Crystal; Symmetry; lab value; Functional; Result
monoclinic NbInO4; -; volume 11.96 Å³/atom (diffraction); r2SCAN+rVV10; volume 12 Å³ per atom
KSbSe2(0 1 0); P-1, no. 2; -; the study of adsorption in HSE06+D4 (starting from r2SCAN+rVV10's structures); adsorption energy of CO by HSE06+D4 -0.13 eV
RuSn3Ag8Te4S8; Fmm2, no. 42; -; r2SCAN+rVV10; formation energy -0.2 eV per atom
VSi; Cmcm, no. 63; -; DFT (r2SCAN); formation energy -0.4 eV per atom